DFT results

Task: estimate the DFT (r2SCAN) result for nickel(III) fluoride in Pm$\bar{3}$m.
Answer: wavenumber of the lowest-lying optical phonon at the Brillouin zone centre (negative if imaginary) 136.5 cm⁻¹

Q: What does hybrid DFT (HSE06) give for Cu1 Ir2 in P$\bar{3}$m1?
A: The volume is 13.4 Å^3/atom.

Q: What does DFT-PBEsol give for Hf1 Mo3 Nb2 in Amm2 (on the lattice of TiNb2Mo3)?
A: The density of states within about 0.2 eV of the Fermi energy is 0.848 states/eV per atom, the Drude plasma energy ħω_p averaged over directions is 6.913 eV and the product of resistivity and electron mean free path, averaged over directions is 6.798 10⁻¹⁶ Ω m².

Task: estimate the PET-OMAD-S (machine-learned potential) result for Ir1 Li1 Te2 in P$\bar{3}$m1.
Answer: stiffness matrix element C44 31.15 GPa, Poisson's ratio (Voigt–Reuss–Hill average) 0.241, v$_{L}$ (polycrystal) 3.229 km/s, v$_{t}$ (polycrystal) 1.885 km/s and Debye temperature Θ$_{D}$ from the average sound velocity 225.6 K

Q: What does MACE-MPA-0 (machine-learned potential) give for C1 Nb3 O2 in Amm2 (remark: doubtful: it relaxed to a cell whose proportions differ from the given one's by over 8%)?
A: The volume is 11.5 Å^3/atom.

Task: estimate the hybrid DFT (HSE06) result for Cs2Sn2Cl5I in Amm2.
Answer: wavenumber of the lowest-lying optical phonon at the Brillouin zone centre (negative if imaginary) -93.16 cm⁻¹

Task: estimate the DFT (r2SCAN) result for wolframite-type scandium orthoniobate.
Answer: volume 11.6 Å^3/atom

Q: What does HSE06+D3(BJ) give for PdAgC4N4 in Cmcm?
A: The computed band gap E$_{g}$ is 0.00 eV.

Q: What does DFT (r2SCAN) give for Ga2 S2 Te1 in Cc (+3% uniaxial strain along [100]) (remark: without LO-TO splitting)?
A: The ω$_{max}$(Γ) is 385 cm⁻¹.

Q: What does DFT-PBEsol give for Ag1 Mg1 Zn2 in I4/mmm?
A: The B$_{0}$ is 81 GPa.

Q: What does DFT-PBEsol give for Ca1 Mo2 O4 in I4$_{1}$/amd (remark: without LO-TO splitting)?
A: The ω$_{max}$(Γ) is 590 cm⁻¹.

Q: What does DFT (r2SCAN) give for Ge1 In2 Ni2 in P$\bar{3}$m1?
A: The density of states within about 0.2 eV of the Fermi energy is 0.348 states/eV per atom, the Drude plasma energy ħω_p averaged over directions is 4.953 eV, the intraband plasma energy for polarisation parallel to the basal plane is 5.638 eV, the ω$_{p}$ ∥ c is 3.166 eV, the product of resistivity and electron mean free path, averaged over directions is 16.00 10⁻¹⁶ Ω m² and the product of resistivity and electron mean free path in the ab plane is 12.63 10⁻¹⁶ Ω m².

Task: estimate the PET-OMAD-S (machine-learned potential) result for Ir2 Mo1 Ta1 in Cmmm.
Answer: volume 15.0 Å^3/atom

Task: estimate the DFT (r2SCAN) result for Se2 Te1 Zn3 in C222 (remark: without LO-TO splitting).
Answer: ω$_{max}$(Γ) 218 cm⁻¹

Q: What does PET-OMat-S (machine-learned potential) give for Mg2GeO4 in Imma (-1% uniaxial strain along [001])?
A: The volume is 10.6 Å^3/atom.
Experimentally, unstrained Mg2GeO4 (Fd-3m) has a volume of 10.01 Å³/atom (diffraction).

Task: estimate the PET-OMAD-S (machine-learned potential) result for Ru1 Ti1 V1 W1 in F$\bar{4}$3m.
Answer: B$_{0}$ 225 GPa